Simulation summary

When unstrained SiC (P63mc) is measured, the volume is 10.34 Å³/atom (diffraction). According to DFT (PBEsol), 2H-SiC (+0.8% biaxial strain in the (10-10) plane) has a mean atomic volume of 11 Å³/atom.